How well do first-principles methods describe CuN4S4Cl2 (Pnma)?

Volume
- calculated, r²SCAN+rVV10: 18.09 Å³/atom
- expt.: 18.84 Å³/atom (diffraction)